defect chalcopyrite ZnGa2Se4; r²SCAN+D3; volume per atom: 23.7 Å3/atom
CsCdInTe3 [C2/c]; BEEF-vdW; volume per atom: 43.6 Å3/atom [experiment: volume 39.58 Å³/atom (293 K, diffraction)]
tetragonal FeTe [P4/nmm, #129]; LAK; volume per atom: 28.7 Å3/atom [experiment: FeTe (P63/mmc): volume 17.67 Å³/atom (diffraction)]
Ni2NbSn [Fm-3m, #225]; HSE06; volume per atom: 14.4 Å3/atom [experiment: volume 14.58 Å³/atom (diffraction)]
NaInTe2 [I4/mcm, #140]; rVV10; volume per atom: 32.1 Å3/atom [experiment: volume 31.53 Å³/atom (diffraction)]
spinel CdIn2O4; vdW-DF-cx; volume per atom: 13.9 Å3/atom [experiment: volume 13.75 Å³/atom (diffraction)]
YB4 [P4/mbm, #127]; LAK; volume per atom: 10.2 Å3/atom [experiment: volume 10.16 Å³/atom (diffraction)]
Eu2W3O12 [C2/c, #15]; PBE+D3 (remark: D3 may have made this false); volume per atom: 14.3 Å3/atom [experiment: volume 13.89 Å³/atom (diffraction)]
HoNiSb [F-43m, #216]; PBE; volume per atom: 21.2 Å3/atom [experiment: volume 20.74 Å³/atom (diffraction)]
TlAgTe2 [I-4m2]; vdW-DF-cx; volume per atom: 28.0 Å3/atom [experiment: volume 29.23 Å³/atom (diffraction)]
TiRh [P4/mmm, #123]; revPBE; volume per atom: 15.2 Å3/atom [experiment: volume 14.60 Å³/atom (diffraction)]
rock-salt BaSe [Fm-3m]; rev-vdW-DF2; volume per atom: 35.9 Å3/atom [experiment: volume 35.94 Å³/atom (diffraction)]
Cs2CdGe3S8 [P212121, #19]; r2SCAN; volume per atom: 29.9 Å3/atom [experiment: volume 28.32 Å³/atom (293 K, diffraction)]
hexagonal CrSi2; optB88-vdW; volume per atom: 12.0 Å3/atom [experiment: volume 12.02 Å³/atom (diffraction)]
delafossite CuFeO2 [R-3m, #166]; BEEF-vdW; volume per atom: 11.9 Å3/atom [experiment: volume 11.41 Å³/atom (diffraction)]
hexagonal Ni2P; PBE+U; volume per atom: 12.1 Å3/atom [experiment: volume 11.17 Å³/atom (diffraction)]
LiCrGe2O6 pyroxene; PBEsol, at 300 K with vibrations, on the crystal relaxed again in that; volume per atom: 10.9 Å3/atom [experiment: volume 10.79 Å³/atom (295 K, diffraction)]
γ-LiAlO2; revPBE; volume per atom: 11.0 Å3/atom [experiment: volume 10.52 Å³/atom (diffraction)]
CsOH [Cmc21, #36]; vdW-DF3-opt2; volume per atom: 17.9 Å3/atom
EuCdGeSe4 [Ama2, #40]; rev-vdW-DF2; volume per atom: 26.9 Å3/atom
rock-salt ZrN [Fm-3m, #225]; r²SCAN0; volume per atom: 11.9 Å3/atom [experiment: volume 11.99 Å³/atom (diffraction)]
B2 ScPd; optB86b-vdW; volume per atom: 17.7 Å3/atom [experiment: volume 17.69 Å³/atom (diffraction)]
Heusler Pd2ZrAl; RPBE; volume per atom: 17.2 Å3/atom
CoGa3 [P42/mnm]; PBEsol; volume per atom: 15.2 Å3/atom [experiment: volume 15.64 Å³/atom (diffraction)]